Compound & Space group & Functional & Remark & Calculated E$_g$ [eV] & observed \\
\hline
scheelite-type lead tungstate & I4$_1$/a, no. 88 & DFT-HSE06 & - & 4.59 & band gap 4.7 eV (thermoluminescence and photocurrent) \\
HoP$_5$ (holmium pentaphosphide) & P2$_1$/m, no. 11 & DFT-HSE06 & 4f levels left out & 0.67 & - \\
defect chalcopyrite zinc indium selenide & - & DFT-HSE06 & - & 1.94 & band gap 1.82 eV (defect chalcopyrite, photoelectric) \\
SiO$_2$ (silica) & Cm, no. 8 & DFT-HSE06 & - & 7.41 & SiO2 (phase not stated): band gap 9.0 eV (300 K) \\
CoZr$_7$O$_{16}$ (cobalt zirconium oxide) & P1, no. 1 & DFT-HSE06 & - & 1.93 & - \\
SbPS4 & P-1 & DD-RSH-CAM with r²SCAN's spin-orbit coupling & - & 3.17 & - \\
AcOCl (actinium oxychloride) & P4/nmm, no. 129 & G0W0 with spin-orbit coupling & - & 6.38 & - \\
Cu$_3$POSe$_3$ & Cm, no. 8 & DFT-HSE06 & - & 1.27 & - \\
Ca5In2Sb6 & Pbam & DFT-HSE06 & - & 0.65 & band gap 0.64 eV (orthorhombic) \\
ZrNb$_2$C$_2$ (zirconium niobium carbide) & Immm, no. 71 & DFT-r2SCAN & - & 0.00 & - \\
Ca-Cu-Al compound CaCu$_4$Al$_8$ & I4/mmm, no. 139 & DFT-r2SCAN & - & 0.00 & - \\
CsCuSe$_4$ (cesium copper selenide) & P2$_1$2$_1$2$_1$, no. 19 & DFT-HSE06 & - & 1.92 & - \\
BaSiN$_2$ & Cmce, no. 64 & DFT-r2SCAN & - & 3.42 & optical gap 4.1 eV (roughly, at an unstated temperature) \\
AgPtO$_2$ (silver platinum oxide) & P2/m, no. 10 & an optimally tuned hybrid with spin-orbit coupling & - & 1.66 & - \\
BaPdS2 & Cmcm & r²SCANh & - & 1.13 & - \\
SmSbO$_4$ (samarium orthoantimonate) & P2$_1$/c, no. 14 & DFT-r2SCAN & 4f levels left out & 3.22 & - \\
Bi(N$_3$)$_3$ (bismuth triazide) & P$\bar{1}$, no. 2 & DFT-HSE06 & - & 2.99 & - \\
ZrSnO$_4$ (zirconium tin oxide) & Cmmm, no. 65 & DFT-HSE06 & - & 3.89 & - \\
KNb3S6 & P-6m2 & DFT-HSE06 & - & 0.00 & - \\
sigma-phase IrNb$_2$ & - & r²SCAN+rVV10 & - & 0.00 & - \\
ordered Sr$_{0.75}$Ca$_{0.25}$S & Cmmm, no. 65 & DD-RSH-CAM with spin-orbit coupling & - & 4.18 & - \\
PbSb2O6-type calcium metaantimonate & - & DFT-HSE06 & - & 4.78 & band gap 3.6 eV (layered structure) \\
CsSn$_4$S$_8$ (cesium tin sulfide) & R$\bar{3}$m, no. 166 & r²SCAN+rVV10 & - & 0.00 & - \\
CuNiPdO4 & Imma & DFT-r2SCAN & - & 0.00 & - \\